First-principles data

LaPt2Zn2 (space group P4/mmm) by MACE-MPA-0 (machine-learned potential) -> volume 20 Å³/atom
Sr2Au3Ag4 (space group Fmmm), +1.5% uniaxial deformation along [001], cell otherwise fixed by HSE06 hybrid DFT -> computed band gap 0.0 eV
Ba4Co (space group Pm-3m) by DFT-LDA -> density of states within about 0.2 eV of the Fermi level 1.634 states/eV per atom, shear modulus (Hill average) 7.77 GPa, Young's modulus (Hill average) 21.04 GPa, elastic constant C11 28.26 GPa, elastic constant C12 21.76 GPa, elastic constant C44 13.74 GPa
CdZn7S5Se3 (space group P3m1) by Stillinger-Weber (force field) -> lowest optical phonon at the zone centre (negative if imaginary) 32.12 cm⁻¹
MgCd2HgS4 (space group I-42m), +1.6% [100] uniaxial strain by r2SCAN meta-GGA -> volume 25 Å³/atom
B19 MoRh (space group Pmma), +1% biaxial strain in the (100) plane by r2SCAN meta-GGA -> longest distance from Mo to its first shell of neighbours 2.811 Å, strain normal to the (100) plane -0.655 %
Hf3ZrS8 (space group R-3m) by r2SCAN+D3(BJ) -> formation energy -1.9 eV/atom
Ga4AlSb5 (space group Cm), ε_biax = +1.6% in the (11-20) plane by r2SCAN meta-GGA -> volume 30 Å³/atom
B4As3P (space group P-43m) by r2SCAN meta-GGA -> bulk modulus 149 GPa
Be3Zn4S5Se2 (space group R3m), shear strain of +6.75% between the [1-100] and [0001] directions by r2SCAN meta-GGA -> mean electron effective mass 0.27 m_e
C10H24As2O4 (space group C2/m) by rVV10 (remark: doubtful) -> mean electron effective mass 1.59 m_e
CoNiAgCu (space group Pmm2) by HSE06 hybrid DFT (remark: doubtful: it includes the strain energy of another functional's geometry) -> formation energy 0.2 eV/atom
C18H12N4 (space group P-1), under an applied pressure of 0.5 GPa by PBEsol+D3(BJ) -> mean electron effective mass 1.41 m_e
ZnCu4In (space group F-43m), fixed MgCu4In cell by r2SCAN meta-GGA -> density of states within about 0.2 eV of the Fermi level 0.407 states/eV per atom
Sr3Hg2P4 (space group C2/m), fixed Sr3Zn2P4 cell by DFT (PBEsol) -> bulk modulus 78 GPa
Cd2Zn3Te5 (space group I-4m2) by DFT (PBEsol) -> formation energy -0.4 eV/atom
fcc Co, -3% uniaxial deformation along [001], cell otherwise fixed by HSE06 hybrid DFT -> net magnetic moment 1.8 μB/atom; vs lab value: unstrained Co (fcc, Fm-3m): saturation moment per atom = 1.7 μB (approximate value)
NbWFe2Co8 (space group P-4m2), +1.5% biaxial strain in the (100) plane by DFT (PBEsol) -> lattice constant c 13.19 Å, density 10.26 g/cm³, mean distance to the nearest neighbour 2.406 Å, shortest distance from Co to its first shell of neighbours 2.234 Å, longest distance from Co to its first shell of neighbours 2.374 Å, strain normal to the (100) plane -1.195 %
Ag5Si (space group Amm2), +3% [100] uniaxial strain by SOGGA -> density of states within about 0.2 eV of the Fermi level 0.309 states/eV per atom
MnS (space group P42/mnm), under an applied pressure of 5 GPa by PBEsol+DMFT -> largest lasting moment of a d shell in the paramagnet 4.480 μB, largest instantaneous moment of a d shell 4.536 μB
ErPtO2 (space group R-3m) by TM -> largest spin moment on one atom 2.889 μB
W2VS5Te (space group P3m1) by r2SCAN+D3(BJ) -> density 6.909 g/cm³, mean distance to the nearest neighbour 2.428 Å, lattice constant a 3.230 Å, lattice constant c 18.79 Å, mean distance from the V site to its 6 nearest neighbours 2.369 Å
Mg2Cd2SeTe3 (space group Amm2) by r2SCAN meta-GGA -> formation energy -0.9 eV/atom
C6H2B2Cl2Se4 (space group P-1), -3% biaxial strain in (001), no Poisson relaxation by PET-OMAD-S+D3(BJ) (machine-learned potential) -> energy relative to the unstrained cell 3.074 meV/atom, mean in-plane stress, positive in tension -1.006 GPa
beta-cristobalite SiO2 (space group I-42d), ε_biax = -1.2% in the (100) plane by PET-MAD-S 1.6 (machine-learned potential) -> volume 15 Å³/atom; vs lab value: unstrained SiO2 (P3121): volume = 12.62 Å³/atom (diffraction)
CsNaLaRuO6 (space group F-43m) by MACE-MPA-0 (machine-learned potential) -> volume 16 Å³/atom
BaAl2Ga2O7 (space group P63/m), under an applied pressure of 6 GPa by HSE06 hybrid DFT -> computed smallest direct gap 6.093 eV, hole mass (harmonic mean over directions) 2.103 m_e
Pb2HfNbO6 (space group P4/mmm) by HSE06 hybrid DFT -> computed band gap 0.0 eV
C17H22B10 (space group P-1) by DFT-LDA (remark: doubtful) -> mean electron effective mass 6.02 m_e
LuCu2GeP (space group I4mm) by MS-B86bl -> volume 15 Å³/atom
Sn2SeTe (space group Cm) by rev-vdW-DF2 -> computed smallest direct gap 0.644 eV
Sc3TiO2 (space group P63/mmc), under an applied pressure of 6 GPa by PBEsol+DMFT -> largest lasting moment of a d shell in the paramagnet 0.136 μB, largest instantaneous moment of a d shell 1.621 μB, mass enhancement of the quasiparticles 1.071